DFT results

LDA predicts that CaCeCuO4 in #39 has an electronic DOS in a window of about ±0.4 eV centered on the Fermi energy of 0.358 states/eV per atom.
In experiments on AlN (P63mc), the band gap is 6.2 eV (2H, direct). TPSS predicts that 2H-AlN has a calculated lowest direct band-gap energy E_dir of 4.146 eV.
GFN1-xTB (tight binding) gives In4PAs3 in #160 (remark: without LO-TO splitting) a highest-frequency Γ mode without LO–TO splitting of 335 1/cm.
GGA-PBEsol predicts that GeSi15 in #38 (+1% (010) biaxial strain) (remark: doubtful) has an average electron effective mass of 0.44 m0.
GGA-PBEsol gives Ca2HfRuO6 in #87 a mean atomic volume of 12.0 A^3/atom.
GGA-PBEsol predicts that Ga3As2Sb in Imm2 (-1% biaxial strain in the (100) plane) has a longest Sb bond length in the first coordination shell of 2.620 Å and a perpendicular strain ε⊥ along the (100) normal of 0.625 %.
GGA-PBEsol predicts that a 2D form of CoCl2 (biaxial in-plane strain ε = +1.2%) has a magnetic moment of 1.00 Bohr magnetons per atom.
Experimentally, unstrained PbTiO3 (P4mm) has a volume of 12.66 Å³/atom (90 K, diffraction). GGA-PBEsol gives tetragonal PbTiO3 (+2% (110) biaxial strain) a mean atomic volume of 13.1 A^3/atom.
GGA-PBE gives TaNbC2 in #187 a formation enthalpy of -0.48 eV atom⁻¹.
GGA-PBEsol predicts that In2GaN3 in #44 has a mean atomic volume of 14.0 A^3/atom.
RPBE gives Sr3Zr3Sn2C2 in #115 a calculated energy band gap of 0.00 eV.
GGA-PBEsol gives Ti2NiAl3 in #25 a mean atomic volume of 14.5 A^3/atom.
Experiment gives PtAl2 (Fm-3m) a volume of 17.20 Å³/atom (diffraction). revPBE gives PtAl2 in #164 a mean atomic volume of 15.9 A^3/atom.
LDA predicts that antiperovskite Fe3GaC (remark: doubtful: it includes the strain energy of another functional's geometry) has a formation enthalpy of -0.18 eV atom⁻¹.
GGA-PBE gives Mo2Ru5Co in #38 an electronic DOS in a window of about ±0.2 eV centered on the Fermi energy of 0.893 states/eV per atom.
Experimentally, unstrained ZnS (F-43m) has a highest zone-centre phonon of 277 cm⁻¹ (Raman scattering at room temperature). GGA-PBE predicts that ZnS in #186 (constrained to the ZnSe lattice) (remark: without LO-TO splitting) has a highest-frequency Γ mode without LO–TO splitting of 259 1/cm.
PET-MAD-S 1.6 (machine-learned potential) predicts that PbSiGe2 in #156 has a mean atomic volume of 26.5 A^3/atom.
LDA predicts that α-SnSe in Pnma (-2.4% biaxial strain in the (100) plane) has a strain energy Es of 9.668 meV per atom and a mean biaxial stress (tension positive) of -2.549 GPa.
GGA-PBEsol predicts that Na2PdAs2 in #63 has a mean atomic volume of 22.2 A^3/atom.
r²SCAN gives Si8C7Ge in #6 (+1% (001) biaxial strain) a calculated energy band gap of 0.00 eV.
GGA-PBE predicts that Mg7V in Fm-3m (remark: not the ground state) has a crystal density of 2.124 g/cm^3, a mean NN distance of 3.126 Å, a cell length a of 8.843 Å and an average of the 12 shortest interatomic distances from the V site of 3.126 Å.
AM05 gives ZrVN2 in #187 a mean atomic volume of 10.0 A^3/atom.
GGA-PBE predicts that CaHfS3 in #156 has an average electron effective mass of 0.97 m0.
GGA-PBEsol gives GeSnO3 in #38 a calculated energy band gap of 1.32 eV.